formula & symmetry & case & theory & average volume per atom [A^3/atom] & measured \\
\hline
CdZnS2 & P3m1 & P3m1 order with 38% unlike pairs & Stillinger-Weber (force field) & 22 & - \\
Li2NbSe2 & P-4m2 & +0.8% biaxial strain in the (001) plane & BLYP & 22 & - \\
HfV3N4 & Pm-3m & - & GGA-PBEsol & 9 & - \\
Sn4S7Te & P3m1 & +3% biaxial strain in the (0001) plane & PBE+D3(BJ) & 24 & - \\
Ge3Si5 & Pmm2 & - & Tersoff (force field) & 21 & - \\
YGaInN3 & P3m1 & - & MACE-MPA-0 (machine-learned potential) & 13 & - \\
Al2SbBi & R3m & - & MACE-MPA-0 (machine-learned potential) & 31 & - \\
cubic perovskite yttrium monoaluminate & - & - & GGA-PBEsol & 10 & YAlO3 (P63/mmc): volume = 12.34 Å³/atom (diffraction) \\
zeta-dimanganese nitride & - & -1.2% uniaxial strain along [001] & GGA-PBE & 10 & - \\
BaH2GeO4 & I-42d & at 6 GPa & PET-OMAD-S (machine-learned potential) & 12 & - \\
Co2Fe3 & R-3m & - & EAM (force field) & 11 & - \\
MoReS3Se & Pmm2 & -2.4% biaxial strain in the (010) plane & rev-vdW-DF2 & 18 & - \\